Computed values

Formula  Symmetry  System  Theory  Remark  Calculated bandgap [eV]  experimental value
UAu2  Cmmm, No. 65  (001) in-plane biaxial strain of +3%  HSE06  -  0.00  -
Sb2B2PAs3  Cm, No. 8  -  SCAN+rVV10  -  0.00  -
C10H6Cl2AuI4N2  P-1, No. 2  (001) in-plane biaxial strain of -3%  vdW-DF3-opt1  -  0.00  -
PtBi2SnO6  R3  -  optB88-vdW  -  0.00  -
ordered In0.5Ga0.5As0.5Sb0.5  Pmmm, No. 47  -  HSE06  -  0.00  -
FeCo3Au3  Cm, No. 8  +3% uniaxial deformation along [100], cell otherwise fixed  r2SCAN  -  0.00  -
Ba3Nb2TiO9  P-3m1, No. 164  -  r2SCAN  -  0.00  -
Cu2GaAlS2Se2  C2  -  DD-RSH-CAM  -  2.59  -
GaBN2  P3m1  -  PBEsol+SOC  -  3.38  -
C8H4N2Se2  P21/c  -  optB88-vdW  -  2.81  -
Ag4Co3IrTe8  R-3m, No. 166  -  r²SCAN+rVV10  -  0.00  -
ZnWO4  P2/c, No. 13  -  SOGGA11-X  -  6.46  -
NaAc2FeO6  Fm-3m  -  HISS  not the ground state  3.03  -
HfFe4Al8  I4/mmm, No. 139  -  HSE06  -  0.00  -
NiGe2  Cmce, No. 64  (010) in-plane biaxial strain of -2%  optB88-vdW  -  0.00  -
TiFe2Sn  P4/mmm, No. 123  -  rVV10  -  0.00  -
mitrofanovite Pt3Te4  -  -  HSE06  -  0.00  band gap 0 eV (trigonal layered mitrofanovite, metallic, no gap)
C8H4N2  P21/c, No. 14  at 1.5 GPa  rVV10  -  2.87  -
HfTiVTe6  P3m1, No. 156  (0001) in-plane biaxial strain of -0.8%  HSE06+D3(BJ)  -  0.00  -
Sr2CaSe3  Cmcm  +3.38% shear strain between [001] and [010]  LDA  -  1.86  -
V3Zn  Pm-3m, No. 221  spin polarization neglected  LDA  -  0.00  -
LaPt4Ag  F-43m, No. 216  -  LDA  -  0.00  -
ordered Tl2S0.5Se0.5  C2/m, No. 12  (010) in-plane biaxial strain of -0.8%  HSE06  -  0.00  -
Pb2Mg2SSe3  P4mm  +3% biaxial strain in the (110) plane  SG4  -  0.83  -